Computed values

1. Ca6MnO8 [Fm-3m]: DFT-HSE06 calculated lowest direct bandgap 3.87 eV
2. Sc3O4Cl [Cmcm]: DFT-HSE06 calculated lowest direct bandgap 6.27 eV
3. alpha-silver gallate [R-3m]: DFT-HSE06 calculated lowest direct bandgap 3.45 eV, calculated E_gap with SO coupling 2.02 eV, mass density 7.23 g/cm^3, energy relative to the most stable decomposition products -36 meV per atom; vs measured: band gap 2.5 eV (3-layer polytype, powder, diffuse reflectance); AgGaO2 (β, cristobalite structure, Pna21): band gap 2.18 eV
4. sulvanite-type Cu3NbTe4: DFT-HSE06 calculated lowest direct bandgap 2.03 eV
5. Ag2HgSiSe3S [Pmn21]: DFT-HSE06 calculated lowest direct bandgap 1.28 eV, calculated E_gap with SO coupling 1.24 eV, mass density 5.88 g/cm^3, energy relative to the most stable decomposition products 17 meV per atom
6. Au1 I2 [P-1]: DFT-HSE06 calculated lowest direct bandgap 0.73 eV
7. Na1 O2 Tl1 [R-3m]: DFT-HSE06 calculated lowest direct bandgap 1.95 eV
8. ZnSiSb2 [I-42d]: DFT-HSE06 calculated lowest direct bandgap 1.40 eV